Within rev-vdW-DF2, CdSiSe₂ [P6̄m2] is found to have a mass per unit volume of 4.709 g/cm3, an average nearest-neighbor distance of 2.531 Å, an a-axis length of 4.397 Å, a cell length c of 12.57 Å and a mean first-shell distance at the Se site of 2.515 Å.

Experiment gives GeTe (R3m) a shear modulus of 23.4 GPa (ultrasonic pulse-echo time of flight) and a Young's modulus of 58.5 GPa (rhombohedral, ceramic, 300 K, derived from ultrasonic sound velocities). rhombohedral GeTe was studied in LDA, where its GH equals 33.77 GPa, its Young's modulus (Voigt–Reuss–Hill average) equals 80.97 GPa, its elastic modulus C11 equals 109.0 GPa, its elastic modulus C12 equals 20.59 GPa and its elastic modulus C13 equals 25.87 GPa.

MoP [P-6m2] was studied in PBE, where its mean density of states in a window of roughly ±0.2 eV centred on EF equals 0.406 states/eV per atom, its avg. Fermi velocity vF equals 6.004 10⁵ m/s, its GH equals 135.3 GPa, its Young's modulus (Voigt–Reuss–Hill average) equals 336.5 GPa, its elastic modulus C11 equals 339.1 GPa and its elastic modulus C12 equals 119.4 GPa.

Within PBE, Sn₂WNbTe₈ [P3m1] (at p = 6 GPa) is found to have a mean density of states in a window of roughly ±0.4 eV centred on EF of 0.541 states/eV per atom.

In the lab, SiO2 (amorphous) shows an electron mass of 0.5 m_e (film, tunnelling effective mass, thermally grown thin oxide, Fowler-Nordheim tunnelling). orthorhombic tridymite (SiO₂) [C222₁] (+1.5% uniaxial deformation along [010]) was studied in GLLB-SC, where its average electron effective mass equals 0.59 m_0.

Within rVV10, Ga₃InTe₄ [P3m1] is found to have a lowest optical-branch frequency at the BZ center (negative for an imaginary mode) of 18.75 cm^-1.

TaSiCSn [P3m1] (at 5 GPa) was studied in PBEsol, where its mean density of states in a window of roughly ±0.4 eV centred on EF equals 0.689 states/eV per atom.

Within PET-OMat-S (machine-learned potential), Mo₂WN₃ [P6₃/mmc] is found to have a bulk modulus B0 of 349 GPa.